Computed values

Compound & Space group & System & Functional & Result & measured \\
\hline
Y2InGaO6 & P-6m2 & +2% uniaxial strain along [11-20] & MACE-MPA-0 (machine-learned potential) & energy relative to the unstrained cell 2.300 meV/atom; uniaxial stress, positive in tension 2.669 GPa & - \\
ordered Sn0.75Ge0.25O2 & No. 12 & (001) plane strained biaxially by -1.5% & PET-OMat-S (machine-learned potential) & volume 11.7 Å³ per atom & - \\
ordered GeS1.5Se0.5 & No. 156 & - & PBE+D3(BJ) & volume 20.0 Å³ per atom & - \\
LaB6 & No. 221 & - & PET-OMat-S (machine-learned potential) & volume 10.2 Å³ per atom & volume 10.26 Å³/atom (diffraction) \\
CdNa2Se2 & No. 72 & - & mBJ & computed band gap 2.90 eV & - \\
TaVCo2 & P4/mmm & - & DFT (PBE) & net moment 0.20 μB per atom & - \\
ZnFe2K3F9 & No. 123 & - & PBE+U & volume 14.5 Å³ per atom & - \\
CoNi2GeAl2 & No. 99 & uniaxial strain ∥ [110]: +1.2% & DFT (PBE) & density of states within about 0.2 eV of the Fermi level 0.508 states/eV per atom; spin polarisation near the Fermi level -8.46 %; largest spin moment on one atom 0.627 μB; energy relative to the unstrained cell 0.881 meV/atom; uniaxial stress, positive in tension 1.886 GPa & - \\
ZrK4CO6 & No. 44 & - & CHGNet 0.3.0 (machine-learned potential) & lowest optical phonon at the zone centre (negative if imaginary) 51.92 cm⁻¹ & - \\
beta-PbF2 & - & - & DFT (PBE) & volume 17.9 Å³ per atom & volume 18.02 Å³/atom (diffraction) \\
InGa2AlSb4 & Pmm2 & -0.8% biaxial strain in the (001) plane & DFT (PBEsol) & energy relative to the unstrained cell 0.975 meV/atom; mean in-plane stress, positive in tension -0.621 GPa & - \\
Zn2CdMg2Te5 & No. 44 & (010) plane strained biaxially by +0.75% & r2SCAN meta-GGA & volume 32.2 Å³ per atom & - \\
K2PdBr4 & P4/mmm & - & DFT (PBE) & mean electron mass 0.85 electron masses & - \\
FeMn & No. 221 & - & DFT (PBEsol) & lattice constant a 2.772 Å; density 8.636 g/cm³; mean distance to the nearest neighbour 2.401 Å; shortest distance from Fe to its first shell of neighbours 2.401 Å; longest distance from Fe to its first shell of neighbours 2.401 Å & - \\
CrBa3O4F & No. 140 & - & PBE+U & energy of formation -2.95 eV per atom & - \\
AlB2PAs2 & No. 156 & - & DFT (PBEsol) & energy of formation -0.09 eV per atom & - \\